DFT results

Compound; Symmetry; System; Theory; Calculated band gap Eg [eV]; experimental value
rhombohedral GeSe; No. 160; -; GW (G0W0 from PBE); 0.66; GeSe (Pnma): band gap 1.0 eV (single crystal, optical absorption)
Pd3PtAl3Ge; R3; -; DFT (PBE); 0.00; -
Ga3TeS2; -; 2D sheet; rSCAN; 2.05; -
trigonal Ti3CN2(10-10) surface; No. 164; 10.4 Å thick film; DFT (PBE); 0.00; -
orthorhombic Sn2GeSiO8; No. 47; -; HSE06@PBE; 3.19; -
cubic BN(110) surface; No. 216; 12.8 Å thick film; GLLB-SC; 4.83; bulk BN (cubic, F-43m): band gap 6.4 eV
monoclinic Ag4K2Cl4IBr; No. 6; -; HSE06@PBE; 3.21; -
rutile-type SiO2; -; -; rev-vdW-DF2; 5.63; optical gap 8.75 eV (single crystal, 290 K, optical absorption threshold)
trigonal Sn3TiO8; No. 156; -; DFT (PBEsol); 2.37; -
monoclinic ZrO2; P21/c; (001) surface, 10.6 Å film; PBE0@PBE; 6.58; bulk ZrO2 (P21/c): band gap 5.5 eV
tetragonal HfBa2O4; No. 139; -; DFT (r2SCAN); 3.85; -
InGaAsSb; P3m1; (11-20) surface, 4.4 Å film; DFT (PBE); 1.57; -
scotlandite (PbSO3); -; -; HSEsol; 4.23; -
orthorhombic KO3Cl(100) surface; No. 62; 6.9 Å thick film; DFT (PBEsol); 5.65; bulk KO3Cl (P21/m): band gap 8.0 eV (reflection and photoemission yield spectra)
trigonal Be2MgAs2; No. 164; -; DFT (LDA); 0.32; -
cubic Al4SbAs3; No. 215; -; DFT (PBE); 0.74; -
L12 TiPt3; Pm-3m; (111) surface, 13.5 Å film; optB88-vdW; 0.00; -
orthorhombic RuSrO3(001) surface; -; 8.3 Å thick film; DFT (PBEsol); 0.00; bulk RuSrO3 (Pnma): band gap 0 eV (a metal, no gap)
CdHg4Te5; R3m; (11-20) surface, 4.6 Å film; DFT (LDA); 1.61; bulk Hg0.8Cd0.2Te (alloy, F-43m): band gap 0.16 eV (298 K, optical absorption)
W3MoSe6Te2; -; 2D sheet; DFT (r2SCAN); 1.44; -
Te; -; (0001) thin film, thickness ~14 Å, Se replacing the outermost Te atoms; HSEsol; 0.00; -
WMoTe4; Pmma; sheet, 2 layers; HSE06@PBE; 1.40; -
tetragonal AlIn4As5(100) surface; No. 119; 4.3 Å thick film; DFT (r2SCAN); 1.80; -
AlN(10-10) surface; -; 10.8 Å thick film; PBE0@PBE; 4.66; bulk AlN (wurtzite, P63mc): band gap 6.2 eV (298 K)
orthorhombic AlScN2; No. 59; -; GW (G0W0 from PBE); 1.97; -
trigonal SnGe4Si(11-20) surface; No. 156; 8.2 Å thick hydrogen-passivated film; DFT (PBE); 0.89; -
ZrHf3Se8; -; 2D sheet; hybrid DFT (HSE06); 1.27; -
orthorhombic MoWSe4; No. 51; 2D sheet, layer number N = 1; HSE06@PBE; 2.02; Mo0.5W0.5Se2 (monolayer, P63/mmc): optical gap 1.57 eV (monolayer, 300 K, photoluminescence)
BiSbSeTe2; R3m; sheet, 1 layer; HSE06@PBE; 1.12; -
hexagonal MoTe2; -; -; DFT (LDA); 0.69; band gap 1.0 eV (2H, bulk, indirect)
monoclinic Ti3ZrO8; No. 8; -; DFT (PBEsol); 2.26; -
Ba2ZrSnO6; P4/mmm; -; revPBE; 1.99; BaZr0.5Sn0.5O3 (alloy, Pm-3m): band gap 4.2 eV (UV-vis diffuse reflectance at room temperature)